Simulation summary

SnMgF6 [No. 149] was studied in PBEsol+D3(BJ), where its volume per atom equals 12.3 Å³ per atom.

Within rVV10, C6H2B2Cl2Te4 [No. 2] (at 2 GPa) is found to have a volume per atom of 18.5 Å³ per atom.

bcc Mo (-2.4% uniaxial strain along [001]) was studied in r²SCAN+rVV10, where its volume per atom equals 15.4 Å³ per atom. Experiment gives unstrained Mo (Im-3m) a volume of 15.59 Å³/atom (diffraction).

Within r²SCAN+rVV10, SnSiTe3 [No. 162] (+0.75% biaxial strain in the (0001) plane) is found to have a volume per atom of 31.8 Å³ per atom.

Within HSE12s, InTlHf2Sc4 [No. 123] (+1.5% biaxial strain in the (001) plane) is found to have a volume per atom of 23.5 Å³ per atom.

Mn5ZnGa4 [P4/mmm] (+0.8% biaxial strain in the (001) plane) was studied in SevenNet-0 (machine-learned potential), where its volume per atom equals 13.5 Å³ per atom.

Within SevenNet-0+D3(BJ) (machine-learned potential), PbCs2F2Br4 [No. 12] (remark: doubtful: it relaxed to a cell whose proportions differ from the given one's by over 8%) is found to have a volume per atom of 33.3 Å³ per atom.

Ca3SiO [Imma] (-1.5% biaxial strain in the (010) plane) was studied in GAM, where its volume per atom equals 20.6 Å³ per atom. Measurements on unstrained Ca3SiO (Pnma) find a volume of 20.98 Å³/atom (diffraction).

AlIn2Se4 [No. 82] was studied in PET-OMat-S (machine-learned potential), where its volume per atom equals 30.5 Å³ per atom.

Within PBEsol, ordered InAlSb0.5P2.5 [No. 119] is found to have a volume per atom of 24.2 Å³ per atom.

Within PBEsol, CuAg2FrSe2 [No. 12] is found to have a volume per atom of 32.0 Å³ per atom.

CoTa2B2 [No. 71] was studied in PBEsol, where its volume per atom equals 10.8 Å³ per atom.

Within PBEsol, CoIrNb [No. 194] is found to have a volume per atom of 13.6 Å³ per atom.

Within r2SCAN, NiTa8C4S8 [No. 166] (remark: doubtful) is found to have a volume per atom of 15.3 Å³ per atom.

L12 PdCu3 [Pm-3m] (-0.75% uniaxial strain along [110]) was studied in PBEsol, where its volume per atom equals 12.2 Å³ per atom. Experiment gives unstrained PdCu3 (Pm-3m) a volume of 12.56 Å³/atom (diffraction).

Within HSE06, AlScAg2S2Te2 [No. 5] is found to have a volume per atom of 27.4 Å³ per atom.

Within PBEsol, Au3Ni4 [C2/m] (no spin) is found to have a volume per atom of 13.2 Å³ per atom.

GaHg5Mn2 [No. 55] was studied in PET-OMat-S (machine-learned potential) (remark: not the ground state), where its volume per atom equals 21.8 Å³ per atom.

Within r2SCAN, Ga4Al3N4As3 [No. 44] is found to have a volume per atom of 15.4 Å³ per atom.

Within r2SCAN, W2VTaC3 [No. 160] is found to have a volume per atom of 11.2 Å³ per atom.

Within SevenNet-l3i5 (machine-learned potential), InRe5 [No. 65] is found to have a volume per atom of 16.0 Å³ per atom.

PbZnSe2 [C2/m] was studied in r2SCAN, where its volume per atom equals 24.5 Å³ per atom.

Within r²SCAN+rVV10, Sn3Re2Te10 [No. 164] is found to have a volume per atom of 29.2 Å³ per atom.

AgBC4N4 [P-43m] (-0.8% biaxial strain in the (001) plane) was studied in r2SCAN, where its volume per atom equals 18.9 Å³ per atom.